Calculated properties

When InAlLa2Mg4O2 [#139] is calculated with LDA (VWN), the average DOS within approximately ±0.2 eV of the Fermi level is 0.252 states/eV per atom.
We ran LDA on WPd6Zn intermetallic [#123] and found that its average DOS within approximately ±0.2 eV of the Fermi level is 0.383 states/eV per atom.
When Nb4Pt intermetallic [#12] is calculated with PBEsol, the average DOS within approximately ±0.2 eV of the Fermi level is 0.810 states/eV per atom, the G_Hill is 75.46 GPa, the aggregate Young's modulus Y (VRH) is 202.0 GPa, the Poisson's ratio ν_H in the Hill approximation is 0.338, the isotropic aggregate V_P is 5.255 km s⁻¹ and the aggregate shear-wave velocity V_S is 2.598 km s⁻¹.
When tin carbide (Sn7C) [#215] (+1.5% shear, axes [001] and [110]) is calculated with r2SCAN, the average DOS within approximately ±0.2 eV of the Fermi level is 0.283 states/eV per atom, the strain energy is 0.514 meV atom⁻¹ and the tangential stress is 0.384 GPa.
We ran r²SCAN+SOC on PbCdSnTe3 [P3m1] and found that its average DOS within approximately ±0.2 eV of the Fermi level is 0.038 states/eV per atom.
When BaMgPd2Al2 intermetallic [#164] is calculated with r²SCAN+SOC, the average DOS within approximately ±0.2 eV of the Fermi level is 0.554 states/eV per atom.
When TiAgCu4 [F-43m] (+1.5% shear strain between [001] and [110]) is calculated with r²SCAN+SOC, the average DOS within approximately ±0.2 eV of the Fermi level is 0.657 states/eV per atom, the strain energy is 0.753 meV atom⁻¹ and the tangential stress is 1.195 GPa.
When titanium tungsten nitride (Ti2W3N5) [#187] is calculated with MS-PBEl, the average DOS within approximately ±0.2 eV of the Fermi level is 0.281 states/eV per atom.
We ran SCAN+rVV10 on Cd3Zr [P4/mmm] and found that its average DOS within approximately ±0.2 eV of the Fermi level is 0.415 states/eV per atom and its average v_F is 7.215 10⁵ m/s.
We ran r²SCAN+SOC on LaPtSn3 [I4mm] and found that its average DOS within approximately ±0.2 eV of the Fermi level is 0.277 states/eV per atom.
We ran HSE06 on Ta2WZrC4 [Cmmm] and found that its average DOS within approximately ±0.2 eV of the Fermi level is 0.250 states/eV per atom.
We ran HSE06 on TiPt5 intermetallic [#65] and found that its average DOS within approximately ±0.2 eV of the Fermi level is 0.571 states/eV per atom.
We ran r²SCAN+D3(BJ) on SrInF6 [Fm-3m] and found that its average DOS within approximately ±0.2 eV of the Fermi level is 2.295 states/eV per atom.
We ran HSE06 on cobalt aluminum silicide (CoAlSi) [#11] and found that its average DOS within approximately ±0.2 eV of the Fermi level is 0.358 states/eV per atom, its G_Hill is 88.32 GPa, its aggregate Young's modulus Y (VRH) is 223.5 GPa, its Poisson's ratio ν_H in the Hill approximation is 0.265, its isotropic aggregate V_P is 7.616 km s⁻¹ and its aggregate shear-wave velocity V_S is 4.305 km s⁻¹.
We ran SCAN+rVV10 on SnZrS2Te2 [#156] and found that its average DOS within approximately ±0.2 eV of the Fermi level is 0.204 states/eV per atom.
We ran r²SCAN+SOC on hafnium niobium carbide (Hf2NbC3) [#164] (+0.8% [0001] uniaxial strain) and found that its average DOS within approximately ±0.2 eV of the Fermi level is 0.248 states/eV per atom, its strain energy is 1.184 meV atom⁻¹ and its uniaxial tensile stress (negative in compression) is 3.788 GPa.
When hexagonal Pd2Ge [#189] is calculated with HSE06, the average DOS within approximately ±0.2 eV of the Fermi level is 0.190 states/eV per atom.
We ran rMS-RPBEl on magnesium germanide (Mg2Ge3) [#58] and found that its average DOS within approximately ±0.2 eV of the Fermi level is 0.350 states/eV per atom.
We ran r²SCAN+SOC on TiV3C2N2 [I4/mmm] and found that its average DOS within approximately ±0.2 eV of the Fermi level is 0.603 states/eV per atom.
We ran MS1 on Al [#63] and found that its average DOS within approximately ±0.2 eV of the Fermi level is 0.360 states/eV per atom and its average v_F is 13.19 10⁵ m/s.
We ran SCAN+rVV10 on LaInSiSn [#47] and found that its average DOS within approximately ±0.2 eV of the Fermi level is 0.472 states/eV per atom and its average v_F is 7.509 10⁵ m/s.
We ran GAM on barium tin oxide (Ba3SnO4) [#139] and found that its average DOS within approximately ±0.2 eV of the Fermi level is 0.447 states/eV per atom.
When NiPt intermetallic [#166] (+1.5% isotropic strain within the (10-10) plane) is calculated with LDA, the average DOS within approximately ±0.2 eV of the Fermi level is 1.648 states/eV per atom, the average v_F is 3.091 10⁵ m/s, the electron spin polarization in an energy window around E_F is -67.39 % and the maximum site-projected spin moment is 0.761 μB. As measured, unstrained Ni0.5Pt0.5 (alloy, Fm-3m) has an ordered moment of 0.28 μB (for Ni, magnetic diffuse neutron scattering).
We ran optB88-vdW on SrCa2Zn2Ga2 intermetallic [#166] and found that its average DOS within approximately ±0.2 eV of the Fermi level is 0.396 states/eV per atom.
When VTi2SiC4 [P3m1] is calculated with HSE06, the average DOS within approximately ±0.2 eV of the Fermi level is 0.241 states/eV per atom.
When Ba2SrZn intermetallic [#99] is calculated with r2SCAN, the average DOS within approximately ±0.2 eV of the Fermi level is 1.168 states/eV per atom, the average v_F is 3.211 10⁵ m/s, the orientationally averaged unscreened plasma frequency is 2.873 eV, the ab-plane unscreened plasma frequency is 2.715 eV, the Drude plasma energy ħω_p along the c axis is 3.164 eV and the orientation-averaged ρλ product is 20.64 10⁻¹⁶ Ω m².
When Cu2SnTe3 [Imm2] is calculated with LDA, the average DOS within approximately ±0.2 eV of the Fermi level is 0.152 states/eV per atom.
We ran HSE06 on ScPd2Ga intermetallic [#123] and found that its average DOS within approximately ±0.2 eV of the Fermi level is 0.376 states/eV per atom and its average v_F is 6.665 10⁵ m/s.
We ran LDA (VWN) on VTaNb intermetallic [#107] and found that its average DOS within approximately ±0.2 eV of the Fermi level is 1.499 states/eV per atom and its average v_F is 4.020 10⁵ m/s.
When nickel platinum hydride (NiPtH6) [#148] is calculated with HSE06, the average DOS within approximately ±0.2 eV of the Fermi level is 0.125 states/eV per atom.
When Hf4Co [I4/m] (at 6 GPa) is calculated with HSE06, the average DOS within approximately ±0.2 eV of the Fermi level is 0.678 states/eV per atom.
We ran rVV10 on Zr2SSeTe2 [#156] (-0.8% [11-20] uniaxial strain) and found that its average DOS within approximately ±0.2 eV of the Fermi level is 0.504 states/eV per atom, its strain energy is 0.328 meV atom⁻¹ and its uniaxial tensile stress (negative in compression) is -0.317 GPa.